DFT results

r2SCAN+rVV10 run on Rb₃Sb₇ (space group R-3) finished: computed least direct gap = 0.98 eV
HSE run on CaFe2O4-type BaDy₂O₄ (remark: 4f levels left out) finished: computed least direct gap = 4.75 eV
r2SCAN+rVV10 run on Rb₆OI₂ (space group Fm-3m) finished: computed least direct gap = 0.42 eV
r2SCAN+U run on NiAuF₆ (space group R-3) finished: computed least direct gap = 0.94 eV
HSE run on Bi₂CdSe₄ (space group Fd-3m) finished: computed least direct gap = 1.81 eV
HSE run on CaBiBr₂ (space group R-3m) finished: computed least direct gap = 1.10 eV
HSE run on MgZrF6 (space group Imma) finished: computed least direct gap = 7.11 eV
r²SCAN run on CsICl₂ (cesium dichloroiodide) (space group Pa-3) finished: computed least direct gap = 2.92 eV
HSE run on TlYTe₂ (space group I4/mcm) finished: computed least direct gap = 1.72 eV
HSE run on T-YTaO4 (space group I41/a) finished: computed least direct gap = 6.38 eV; vs measured: YTaO4 (C2/c): band gap = 5.0 eV (transmittance)
HSE run on CsRbMg2Bi2 (space group P4mm) finished: computed least direct gap = 1.07 eV
HSE run on Pd₂S₃Cl (space group C2/m) finished: computed least direct gap = 1.47 eV
r2SCAN+rVV10 run on KNb(AsO₄)₂ (space group R-3) finished: computed least direct gap = 3.15 eV
HSE run on CoNS (space group Pca2₁) finished: computed least direct gap = 2.69 eV
r2SCANh run on NaLi3TiO4 (space group Fmm2) finished: computed least direct gap = 6.44 eV, density = 2.63 g/cm³, energy above competing phases = 22 meV/atom
HSE run on Bi₂MnTe₄ (manganese bismuth telluride) (space group R-3m) finished: computed least direct gap = 1.21 eV; vs measured: band gap = 0.17 eV (single crystal, 30 K, infrared interband onset)